Computed values

Crystal & Space group & Case & Theory & Remark & Result & experiment \\
\hline
intermetallic Pt3Pd2Cu & P-3m1 & - & PBEsol & - & lowest Γ-point phonon frequency excluding acoustic modes (imaginary reported as negative) 39.97 1/cm; ab-plane electron-phonon resistivity at 300 K 8.454 μΩ cm; ρc (phonon-limited, 300 K) 13.60 μΩ cm; electron-phonon interaction constant lambda 0.325; electron mean free path (EMFP) at 300 K 7.512 nm & - \\
Hf3TiCN3 & P4mm & - & PBEsol & - & C33 579.0 GPa; C44 151.6 GPa; polycrystalline Poisson's ratio ν (Hill average) 0.224; longitudinal sound speed in the polycrystalline material 6.573 km s⁻¹; shear sound speed (polycrystalline) 3.922 km s⁻¹; θD from elastic constants 578.1 K & - \\
uzonite (As4S5) & - & P = 1 GPa & HSE06+D3(BJ) & without LO-TO splitting & highest-frequency Γ mode without LO–TO splitting 405 1/cm & - \\
ZrSn2N4 & R3m & - & AK13 & - & directional harmonic mean hole mass ⟨1/mh*⟩⁻¹ 1.531 m0 & - \\
cubic Na3Sb & - & - & HSE06 & - & a-axis lattice constant 7.484 Å; density 3.022 g cm⁻³; average nearest-neighbor distance 3.241 Å; mean nearest-neighbour (NN) distance of sodium for a coordination number of 8 3.241 Å & Na3Sb (hexagonal, P63/mmc): density 2.67 g/cm³ (calculated density) \\
ZnNa2GeCl6 & R3 & - & PBEsol & - & θD from elastic constants 173.4 K & - \\
Pt2Se3Te & P3m1 & +2% uniaxial strain parallel to [1-100] & HSE06+D3(BJ) & - & average DOS within approximately ±0.2 eV of the Fermi level 0.215 states/eV per atom; total energy per atom referenced to zero strain 3.779 meV/atom; stress along the uniaxial loading direction (positive for tension) 3.091 GPa & - \\
TaRbSCl4 & C2 & under biaxial strain of +2% in the (010) plane & PBEsol & without LO-TO splitting & highest-frequency Γ mode without LO–TO splitting 460 1/cm & - \\
intermetallic CoNi2 & I4/mmm & under biaxial strain of +1% in the (001) plane & PBEsol & - & lowest Γ-point phonon frequency excluding acoustic modes (imaginary reported as negative) 193.9 1/cm & - \\
Ba2CN2Cl2 & C2/m & - & SG4 & - & static dielectric constant 8.1 & - \\
Mg4HgO5 (magnesium mercury oxide) & C2/m & - & PET-MAD-S 1.6 (machine-learned potential) & without LO-TO splitting & highest-frequency Γ mode without LO–TO splitting 565 1/cm & - \\
intermetallic CuGaSn & P4/nmm & - & r2SCAN & - & intrinsic resistivity at 300 K 10.3 μΩ cm & - \\
Cd2Be2SSe3 & P3m1 & - & PET-OMAD-S (machine-learned potential) & - & formation energy -0.63 eV per atom & - \\
intermetallic VAgZn2 & P4/mmm & - & r2SCAN & - & density 8.308 g cm⁻³; average nearest-neighbor distance 2.694 Å; a-axis lattice constant 2.725 Å; c-axis length 7.793 Å; average of the 12 shortest interatomic distances from the Zn site 2.736 Å & - \\
CaMn2P2 (calcium manganese phosphide) & P-3m1 & +0.75% uniaxial strain parallel to [0001] & r2SCAN & - & a-axis lattice constant 3.878 Å; c-axis length 6.859 Å; density 3.938 g cm⁻³; average nearest-neighbor distance 2.464 Å; d_min(Mn–first shell) 2.347 Å; first-shell Mn bond distance (max.) 2.356 Å & unstrained CaMn2P2 (trigonal CaAl2Si2-type, P-3m1): a = 4.097, c = 6.847 Å (293 K, single crystal XRD) \\
CrVNb4C2N4 & Cm & - & PBEsol & - & average DOS within approximately ±0.4 eV of the Fermi level 0.387 states/eV per atom & - \\